DFT results

Measurements on CuCNS (rhombohedral beta-CuCNS, R3m) find a smallest direct gap of 3.84 eV (film, UV-vis absorption). r²SCAN0 predicts that CuCNS [P63mc, #186] (-2.4% strain applied along the [1-100] axis) has a calculated smallest direct gap of 4.548 eV.

r²SCAN predicts that FeCo7 [Fm-3m, #225] has a net magnetic moment of 1.9 μB per atom.

GGA-PBEsol predicts that BaPbSn2O6 [Amm2] (+1% biaxial strain in the (001) plane, other dimensions held) has a mean electron effective mass of 0.36 electron masses.

GGA-PBEsol gives LiAgAl2Se4 [I-4, #82] (remark: without LO-TO splitting) a highest zone-center phonon frequency of 363 cm⁻¹.

DFT-LDA predicts that TaWSe5 [C2/c] has a density of states within about 0.4 eV of the Fermi level of 0.636 states/eV per atom.

r²SCAN gives Sc3Ga2N5 [I-4m2, #119] ((001) biaxial strain, ε∥ = -3.6%, ε⊥ = 0) a hole mass (harmonic mean over directions) of 0.967 m_e, an energy relative to the unstrained cell of 41.36 meV/atom and a mean in-plane stress, positive in tension of -14.60 GPa.

HSE gives Cs2KRbMg2Cd2Sb4 [Fmm2] a mean electron effective mass of 0.17 electron masses.

r²SCAN gives Ir3CuAl6 [P3m1, #156] (+2% (0001) biaxial strain) (remark: doubtful) an energy relative to the unstrained cell of 11.35 meV/atom.

rVV10 predicts that C5FeO5 [C2/c, #15] (-1.2% (100) biaxial strain) (remark: doubtful) has a hole mass (harmonic mean over directions) of 5.821 m_e.

r²SCAN0 predicts that Mg2Ge2P3As [Pm, #6] (-3% strain applied along the [001] axis) has a volume of 22 Å³ per atom.

r²SCAN+D3(BJ) predicts that C8H12Se4 [P-1] has a shear modulus (Hill average) of 2.99 GPa, a Young's modulus (Hill average) of 8.12 GPa and a Poisson's ratio (Hill average) of 0.355.

rev-vdW-DF2 predicts that W2SSe3 [P3m1] has a volume of 20 Å³ per atom.

PET-MAD-S 1.6 (machine-learned potential) predicts that V2Nb2C3 [C2/m] has a lowest optical phonon at the zone centre (negative if imaginary) of 164.8 cm⁻¹.

SevenNet-0 (machine-learned potential) predicts that Y2Ni4AlGe3 [P-4m2, #115] (+3% [100] uniaxial strain, lateral dimensions fixed) has an energy relative to the unstrained cell of 6.429 meV/atom and a uniaxial stress, positive in tension of 4.205 GPa.

DFT-LDA gives MnCo2B4 [Immm, #71] a calculated band gap of 0.0 eV.

r²SCAN+rVV10 predicts that BaPbHf2O6 [Fm-3m, #225] has a volume of 14 Å³ per atom.

r²SCAN+rVV10 gives SnPtS4 [C2/m, #12] a volume of 21 Å³ per atom.

rVV10 gives C22H8S6 [P-1, #2] (P = 0.5 GPa) (remark: doubtful: the cell isn't fully relaxed) a mean electron effective mass of 6.82 electron masses.

r²SCAN predicts that Ti4Mn3Fe [P4/mmm] (+3% biaxial strain in the (100) plane) has a lattice constant c of 12.21 Å, a density of 6.352 g/cm³, a mean distance to the nearest neighbour of 2.596 Å, a shortest distance from Mn to its first shell of neighbours of 2.592 Å, a longest distance from Mn to its first shell of neighbours of 2.604 Å and a strain normal to the (100) plane of -1.833 %.

HSE predicts that K2TlAs [Amm2, #38] has a mean electron effective mass of 0.63 electron masses.

PBEsol+SOC gives CoNi2Cu2Al5 [P4mm, #99] a net magnetic moment of 0.0 μB per atom.

r²SCAN predicts that PbCu2SiTe4 [I222, #23] has a calculated band gap of 0.2 eV.

GGA-PBEsol gives orthorhombic MgSiN2 (P = 4 GPa) a hole mass (harmonic mean over directions) of 1.399 m_e and a median energy of the optical transitions of 8.895 eV.

r²SCAN+D3(BJ) predicts that Na6H4ClF [C2/m, #12] has a lowest optical phonon at the zone centre (negative if imaginary) of 92.17 cm⁻¹, a mean electronic relative permittivity of 2.606 and a long-wavelength refractive index (mean over directions) of 1.614.

TASK predicts that Zr4CrN5 [R-3m, #166] has a net magnetic moment of 0.2 μB per atom.

GGA-PBEsol gives SrVF6 [R-3m, #166] (spin-paired calculation) an energy relative to the ferromagnetic start of 254.5 meV per V atom.

Stillinger-Weber (force field) gives Cd8SeTe7 [Pmm2, #25] (remark: without LO-TO splitting) a highest zone-center phonon frequency of 230 cm⁻¹.

r²SCAN+SOC predicts that HfZr6In [Amm2, #38] (-0.8% strain applied along the [001] axis) has a density of states within about 0.4 eV of the Fermi level of 1.153 states/eV per atom.

PET-OMat-S (machine-learned potential) gives HfPd5Al4 [P4/mmm, #123] a bulk modulus of 146 GPa.

GFN1-xTB (tight binding) predicts that Al6PAs5 [R3, #146] has a volume of 22 Å³ per atom.

r²SCAN predicts that Nb3Cr5 [Im-3m, #229] has a volume of 14 Å³ per atom.

rVV10 gives C6H17PN2O5 [P-1, #2] (remark: doubtful: the cell isn't fully relaxed) a formation energy of -0.6 eV per atom.